DFT results

TeO3 (R-3c, No. 167) | HSE06 hybrid DFT | calculated largest eigenvalue gap in the neighborhood of the Fermi level: 3.012 eV | calculated E_gap (HOMO-LUMO): 3.012 eV; vs expt.: optical gap 3.1 eV (at an unstated temperature, by diffuse reflectance)
RbAgSe3 (C2/c), Sb substituting for Se (4-fold site), 1 in 18 | r2SCAN meta-GGA | lattice parameter a: 6.658 Å | b: 12.21 Å | c-axis lattice parameter: 7.891 Å | ⟨dNN⟩ (dopant site, 2-fold coordination): 2.586 Å | relative change in volume per atom: 1.263 %